Calculated properties

RhTa$_2$ (I4/mcm) | GGA-PBEsol | DOS within ~0.2 eV of E$_F$: 0.699 states/eV per atom
WNbSe$_2$Te$_2$ (P3m1), +1.5% (0001) biaxial strain | optB88-vdW | theoretical E$_g$: 0.0 eV
Cu$_3$Co$_3$FeNb (P$\bar{4}$m2) | GGA-PBEsol | magnetic moment: 0.6 μB per atom
rutile GeO$_2$, +2.25% (001) biaxial strain | GW (G0W0 from PBEsol) | theoretical E$_g$: 2.9 eV; vs expt.: unstrained GeO2 (rutile, P42/mnm): band gap = 4.68 eV
InS (Pnnm), +1.2% (100) biaxial strain | MACE-MPA-0 (machine-learned potential) (remark: doubtful: it relaxed to a cell whose proportions differ from the given one's by over 8%) | elastic strain energy: 1.396 meV/atom | half-trace of the in-plane stress tensor (compression negative): 0.774 GPa
Ga$_4$Zn$_3$Ni$_7$ (R3) | GGA-PBE | mean atomic volume: 12 Å³/atom
CoKO$_4$ (I4$_1$/a) | GGA-PBE | mass density: 2.659 g/cc | average nearest-neighbour interatomic distance: 1.847 Å | lattice parameter a: 5.414 Å | lattice parameter c: 13.81 Å | average nearest-neighbor distance at the 4-coordinate Co site: 1.637 Å
NiCO$_3$ (R$\bar{3}$c) | SevenNet-0 (machine-learned potential) | mean atomic volume: 9 Å³/atom; vs expt.: volume = 8.98 Å³/atom (diffraction)
ZrIn$_2$N$_2$S$_2$ (P$\bar{6}$m2) | GGA-PBEsol | mean atomic volume: 18 Å³/atom
ordered Si$_{0.5}$Ge$_{0.25}$Sn$_{0.25}$ (P$\bar{4}$m2), +2.4% (001) biaxial strain | GFN1-xTB (tight binding) | mean atomic volume: 25 Å³/atom
ordered AlAs$_{0.5}$Sb$_{0.5}$ (P$\bar{4}$m2), +1% strain applied along the [110] axis | GGA-PBE (remark: without LO-TO splitting) | top zone-centre optical mode: 348 cm⁻¹
ZnPbSSe (P3m1) | LDA (remark: doubtful: the gap is so narrow that the bands may be inverted) | electron effective mass m*: 0.30 m0
Ti$_3$SrBa$_2$O$_9$ (Pm), -1.6% (001) biaxial strain | PET-MAD-S 1.6 (machine-learned potential) | elastic strain energy: 4.261 meV/atom | half-trace of the in-plane stress tensor (compression negative): -3.500 GPa
ferroselite (FeSe$_2$), ε = +3% along [001], all other strain components zero | LDA (remark: doubtful) | elastic strain energy: 11.61 meV/atom | uniaxial stress (+ tensile, − compressive): 7.697 GPa
ordered AlP$_{0.25}$Sb$_{0.75}$ (Cm) | GGA-PBEsol | average nearest-neighbor distance at the 4-coordinate Al site: 2.597 Å
TaC (P6$_3$mc), with the lattice vectors of TaN | r²SCAN | DOS within ~0.2 eV of E$_F$: 0.686 states/eV per atom | average electron speed at the Fermi level: 4.154 10⁵ m/s